Simulation summary

## Ge2ZrTiO8 in P2
DFT (PBE) results
crystallographic density D_x: 4.746 g/cc
mean nearest-neighbor separation: 1.930 Å
a-axis length: 5.423 Å
b-axis lattice constant: 5.438 Å
unit-cell parameter c: 5.584 Å
β angle of the conventional unit cell: 118.8 deg

## In2Sc2Se3Te3 in Imm2
DFT (PBEsol) results
crystallographic density D_x: 5.695 g/cc
mean nearest-neighbor separation: 2.746 Å
a-axis length: 3.937 Å
b-axis lattice constant: 5.488 Å
unit-cell parameter c: 25.35 Å
average distance between Sc and its 6 nearest neighbours: 2.790 Å

## Cs4SnPb3Cl12 in Im-3m, #229
DFT (PBEsol) results
crystallographic density D_x: 4.032 g/cc
mean nearest-neighbor separation: 3.016 Å
a-axis length: 11.18 Å
average distance between Pb and its 6 nearest neighbours: 2.806 Å
average distance between Sn and its 6 nearest neighbours: 2.764 Å

## Ta3W3C5 in Cm
DFT (r2SCAN) results
crystallographic density D_x: 15.29 g/cc
mean nearest-neighbor separation: 2.163 Å
a-axis length: 5.354 Å
b-axis lattice constant: 9.249 Å
unit-cell parameter c: 5.378 Å
β angle of the conventional unit cell: 109.7 deg

## V2NbN3 in P-62m, #189
DFT (PBEsol) results
crystallographic density D_x: 6.630 g/cc
mean nearest-neighbor separation: 1.952 Å
a-axis length: 4.985 Å
unit-cell parameter c: 5.513 Å
average distance between V and its 3 nearest neighbours: 1.962 Å

## SnSi4GeC6 in Cm, #8
DFT (r2SCAN) results
crystallographic density D_x: 4.529 g/cc
mean nearest-neighbor separation: 1.905 Å
a-axis length: 16.58 Å
b-axis lattice constant: 3.186 Å
unit-cell parameter c: 5.533 Å
β angle of the conventional unit cell: 109.5 deg

## Ti2NbVO8 in Immm
DFT (PBE) results
crystallographic density D_x: 4.661 g/cc
mean nearest-neighbor separation: 1.979 Å
a-axis length: 5.964 Å
b-axis lattice constant: 6.595 Å
unit-cell parameter c: 6.659 Å
average distance between V and its 6 nearest neighbours: 1.998 Å

## AlB3N2AsP in Cm
DFT (r2SCAN) results
crystallographic density D_x: 2.720 g/cc
mean nearest-neighbor separation: 1.723 Å
a-axis length: 16.46 Å
b-axis lattice constant: 3.032 Å
unit-cell parameter c: 4.952 Å
β angle of the conventional unit cell: 107.3 deg

## GaB3P4 in P-43m, #215
DFT (PBEsol) results
crystallographic density D_x: 3.461 g/cc
mean nearest-neighbor separation: 2.044 Å
a-axis length: 4.769 Å
average distance between Ga and its 4 nearest neighbours: 2.214 Å
average distance between B and its 4 nearest neighbours: 2.020 Å

## Sn2Si6Ge3C5 in Imm2
DFT (PBE) results
crystallographic density D_x: 4.548 g/cc
mean nearest-neighbor separation: 2.067 Å
a-axis length: 6.679 Å
b-axis lattice constant: 7.269 Å
unit-cell parameter c: 10.29 Å
average distance between Ge and its 4 nearest neighbours: 2.393 Å

## ordered PdCd1.5Hg0.5Al in Pm, #6
DFT (PBEsol) results
crystallographic density D_x: 9.088 g/cc
mean nearest-neighbor separation: 2.654 Å
a-axis length: 6.738 Å
b-axis lattice constant: 3.197 Å
unit-cell parameter c: 6.859 Å
β angle of the conventional unit cell: 95.63 deg

## In2Ga4ScAlO12 in P1, #1
DFT (PBEsol) results
crystallographic density D_x: 5.551 g/cc
mean nearest-neighbor separation: 1.888 Å
a-axis length: 6.314 Å
b-axis lattice constant: 6.527 Å
unit-cell parameter c: 6.717 Å
average distance between Al and its 6 nearest neighbours: 1.964 Å

## LiAlSiGeO6 in C2, #5
DFT (PBE) results
crystallographic density D_x: 3.629 g/cc
mean nearest-neighbor separation: 1.736 Å
a-axis length: 9.864 Å
b-axis lattice constant: 8.504 Å
unit-cell parameter c: 5.382 Å
β angle of the conventional unit cell: 110.8 deg

## PdCo5NiAgIn4 in Pmm2, #25
DFT (PBE) results
crystallographic density D_x: 8.304 g/cc
mean nearest-neighbor separation: 2.566 Å
a-axis length: 4.520 Å
b-axis lattice constant: 5.089 Å
unit-cell parameter c: 8.927 Å
average distance between Ni and its 10 nearest neighbours: 2.594 Å

## ordered Hf0.25Ti0.75O2 in I-42m, #121
DFT (PBEsol) results
crystallographic density D_x: 6.185 g/cc
mean nearest-neighbor separation: 1.900 Å
a-axis length: 4.843 Å
unit-cell parameter c: 10.31 Å
average distance between Hf and its 4 nearest neighbours: 2.072 Å
average distance between Ti and its 4 nearest neighbours: 1.895 Å

## Zn2InAl3O8 in Cm
DFT (PBE) results
crystallographic density D_x: 5.000 g/cc
mean nearest-neighbor separation: 1.929 Å
a-axis length: 17.25 Å
b-axis lattice constant: 3.179 Å
unit-cell parameter c: 5.543 Å
β angle of the conventional unit cell: 96.53 deg

## ordered Al0.875In0.125P0.5As0.25Sb0.25 in Cm, #8
DFT (PBEsol) results
crystallographic density D_x: 3.594 g/cc
mean nearest-neighbor separation: 2.427 Å
a-axis length: 14.07 Å
b-axis lattice constant: 8.121 Å
unit-cell parameter c: 8.126 Å
β angle of the conventional unit cell: 125.2 deg

## La4Pt4Bi3Sb in P-43m, #215
DFT (PBEsol) results
crystallographic density D_x: 10.81 g/cc
mean nearest-neighbor separation: 2.942 Å
a-axis length: 6.841 Å
average distance between Bi and its 4 nearest neighbours: 2.984 Å
average distance between Sb and its 4 nearest neighbours: 2.899 Å

## Sr2ZrRuO6 in I4/m
DFT (PBEsol) results
crystallographic density D_x: 6.002 g/cc
mean nearest-neighbor separation: 2.111 Å
a-axis length: 5.636 Å
unit-cell parameter c: 8.075 Å
average distance between Ru and its 6 nearest neighbours: 1.972 Å
average distance between Zr and its 6 nearest neighbours: 2.065 Å

## MgCdHg3ZnTe6 in P1
DFT (LDA) results
crystallographic density D_x: 6.761 g/cc
mean nearest-neighbor separation: 2.702 Å
a-axis length: 7.385 Å
b-axis lattice constant: 7.761 Å
unit-cell parameter c: 7.764 Å
average distance between Cd and its 4 nearest neighbours: 2.773 Å

## Li2TiSiO5 in P4/nmm
DFT (PBEsol) results
crystallographic density D_x: 3.105 g/cc
mean nearest-neighbor separation: 1.745 Å
a-axis length: 6.433 Å
unit-cell parameter c: 4.389 Å
average distance between Si and its 4 nearest neighbours: 1.638 Å
expt.: a = 6.438, c = 4.4 Å (X-ray powder diffraction)

## ordered Ba0.75Sr0.25SnO3 in Im-3m, #229
DFT (PBEsol) results
crystallographic density D_x: 6.939 g/cc
mean nearest-neighbor separation: 2.228 Å
a-axis length: 8.234 Å
average distance between Ba and its 12 nearest neighbours: 2.921 Å
average distance between Sr and its 12 nearest neighbours: 2.883 Å

## Sc8AlGaN10 in P-1
DFT (PBE) results
crystallographic density D_x: 4.462 g/cc
mean nearest-neighbor separation: 2.198 Å
a-axis length: 5.449 Å
b-axis lattice constant: 6.306 Å
unit-cell parameter c: 7.087 Å
average distance between Al and its 6 nearest neighbours: 2.160 Å

## Pt6SiGe2 in P-6, #174
DFT (PBE) results
crystallographic density D_x: 15.94 g/cc
mean nearest-neighbor separation: 2.487 Å
a-axis length: 6.721 Å
unit-cell parameter c: 3.579 Å
average distance between Ge and its 9 nearest neighbours: 2.652 Å
average distance between Si and its 9 nearest neighbours: 2.588 Å

## ordered In0.5Al1.5O3 in R3, #146
DFT (PBE) results
crystallographic density D_x: 4.974 g/cc
mean nearest-neighbor separation: 1.912 Å
a-axis length: 5.006 Å
unit-cell parameter c: 13.46 Å
average distance between Al and its 6 nearest neighbours: 1.954 Å

## Cu3ZrZn2 in P-3m1, #164
DFT (PBEsol) results
crystallographic density D_x: 8.117 g/cc
mean nearest-neighbor separation: 2.517 Å
a-axis length: 4.157 Å
unit-cell parameter c: 5.640 Å
average distance between Zr and its 8 nearest neighbours: 2.794 Å
average distance between Zn and its 8 nearest neighbours: 2.582 Å

## ordered WSe0.5Te1.5 in Pmm2, #25
rev-vdW-DF2 results
crystallographic density D_x: 9.443 g/cc
mean nearest-neighbor separation: 2.672 Å
a-axis length: 3.477 Å
b-axis lattice constant: 13.94 Å
unit-cell parameter c: 6.020 Å
average distance between W and its 6 nearest neighbours: 2.690 Å

## La4MnFe3Si4 in I-42m, #121
DFT (PBEsol) results
crystallographic density D_x: 6.381 g/cc
mean nearest-neighbor separation: 2.538 Å
a-axis length: 5.725 Å
unit-cell parameter c: 14.14 Å
average distance between Fe and its 4 nearest neighbours: 2.311 Å
average distance between Mn and its 4 nearest neighbours: 2.350 Å

## BaSrTiSnO6 in I-4, #82
DFT (PBE) results
crystallographic density D_x: 6.010 g/cc
mean nearest-neighbor separation: 2.154 Å
a-axis length: 5.746 Å
unit-cell parameter c: 8.158 Å
average distance between Sr and its 12 nearest neighbours: 2.878 Å
average distance between Ba and its 12 nearest neighbours: 2.880 Å

## PbZr2SnO8 in Cmm2, #35
DFT (PBEsol) results
crystallographic density D_x: 6.782 g/cc
mean nearest-neighbor separation: 2.088 Å
a-axis length: 6.872 Å
b-axis lattice constant: 6.883 Å
unit-cell parameter c: 6.588 Å
average distance between Sn and its 6 nearest neighbours: 2.083 Å

## ordered Sc0.25Al0.75N in Pm-3m, #221
DFT (r2SCAN) results
crystallographic density D_x: 4.112 g/cc
mean nearest-neighbor separation: 2.094 Å
a-axis length: 4.188 Å
average distance between Sc and its 6 nearest neighbours: 2.094 Å
average distance between Al and its 6 nearest neighbours: 2.094 Å

## B4As2BiSb in P-42m, #111
DFT (PBE) results
crystallographic density D_x: 6.558 g/cc
mean nearest-neighbor separation: 2.174 Å
average distance between Sb and its 4 nearest neighbours: 2.256 Å
average distance between Bi and its 4 nearest neighbours: 2.312 Å